According to GGA-PBEsol, CoGaGe [P4/nmm] (+1.2% biaxial strain in the (001) plane) has a total magnetic moment per atom of 0.17 μ_B/atom.

According to PBEsol0, Cl6InY [C2/m] has a median photon energy of the optical transitions of 10.84 eV.

At the HSE level, LiNaSSe3V2 [C2/m] shows an a-axis lattice constant of 28.30 Å, a lattice constant b of 3.362 Å, a c-axis lattice parameter of 5.824 Å, a density of 4.910 g/cm^3, a mean nearest-neighbour (NN) spacing of 2.504 Å and a conventional unit-cell parameter β of 101.8 deg.

According to PET-MAD-S 1.6 (machine-learned potential), GaAlP2 [P3m1] has a V/N of 20.4 A^3/atom.

At the LDA level, Ag2NbO4Tl [I-42m] shows a directionally averaged hole effective mass (harmonic mean) of 1.567 m₀.

At the TASK level, CsN2O8Ta [C2/m] (remark: doubtful) shows an electron effective mass m* of 1.01 m₀.

According to GGA-PBEsol, MoRh2Ti3 [P-3m1] has a V/N of 14.6 A^3/atom.

According to HSE, Cd5Pb3S7Te [Cm] has a V/N of 28.9 A^3/atom.

At the r2SCAN+rVV10 level, Ba7Cd2Li2O40P12 [P-1] shows a V/N of 13.8 A^3/atom.

According to rSCAN, YRu4Si6 [I-42m] (-3% uniaxial strain along [110]) has a N(E) within ~0.4 eV of EF of 0.340 states/eV per atom.

According to HSE12, BaSrAl4Se4Te4 [C222] has a photon energy at which the absorption coefficient reaches 10 μm⁻¹ of 4.125 eV, a power reflection coefficient at 589 nm of 17.25 %, a refractive index at 589 nm of 2.421, an imaginary part of the refractive index at 589 nm of 0.000, a refractive index at 193 nm of 2.439 and an imaginary part of the refractive index at 193 nm of 2.194.

According to r2SCANh, BeSiSb2 [Aem2] has a calculated bandgap energy of 0.75 eV.

According to SG4, C2H5O3Re [P2_1/c] (at 1.5 GPa) (remark: doubtful) has a directionally averaged hole effective mass (harmonic mean) of 7.245 m₀.

At the DD-r2SCANH level, ordered Cd0.25Zn0.75Se [I-42m] shows a calculated lowest direct bandgap of 2.407 eV. Experiment gives Cd0.25Zn0.75Se (alloy, F-43m) a band gap of 2.46 eV (film, 15 K, photoluminescence).

According to r²SCAN, GeRhSc [P-62m] (+1.6% uniaxial strain along [11-20]) has a V/N of 16.5 A^3/atom.

According to r²SCAN, Co5Ni3 [Cmmm] has an a-axis lattice constant of 6.923 Å, a lattice constant b of 7.095 Å, a c-axis lattice parameter of 3.465 Å, a density of 9.185 g/cm^3 and a mean nearest-neighbour (NN) spacing of 2.443 Å.

According to r²SCAN, NbRu3Ta2 [P4/mmm] has an a-axis lattice constant of 3.067 Å, a c-axis lattice parameter of 10.16 Å, a density of 13.16 g/cm^3, a mean nearest-neighbour (NN) spacing of 2.695 Å, a smallest first-neighbour distance of ruthenium of 2.635 Å and a distance from ruthenium to the furthest atom in its first coordination sphere of 3.178 Å.

At the HSE level, Ag2Co2In3Sb3 [P3m1] (at 4 GPa) shows a V/N of 20.2 A^3/atom.

At the r²SCAN level, Mo3Ni5 [Pmm2] shows a heat of formation of 0.10 eV/atom.

At the GGA-PBEsol level, Mo6S8U [R-3] (+2% biaxial strain in the (10-10) plane) shows a N(E) within ~0.4 eV of EF of 0.550 states/eV per atom, a spin polarization ratio near the Fermi energy of 71.92 %, an energy relative to the unstrained structure of 9.380 meV/atom and a ⟨σ∥⟩ (tension positive) of 4.212 GPa.

At the BLYP level, Ti2IrPtNi2Zn2 [P-4m2] (remark: doubtful: it includes the strain energy of another functional's geometry) shows a heat of formation of -0.54 eV/atom.

At the r²SCAN level, zinc-blende TiC [F-43m] shows a calculated bandgap energy of 0.70 eV.

At the GGA-PBEsol level, Pd8W [I4/mmm] (+3.6% shear strain between [100] and [001]) shows a N(E) within ~0.2 eV of EF of 0.766 states/eV per atom, an energy relative to the unstrained structure of 6.588 meV/atom and a shear stress τ of 4.062 GPa.

At the PBEsol+DMFT level, Heusler Co2GeMn (-1% biaxial strain in the (111) plane) shows a largest paramagnetic-state d-shell local moment at long times of 3.341 μ_B and a largest instantaneous d-electron local moment of 3.532 μ_B.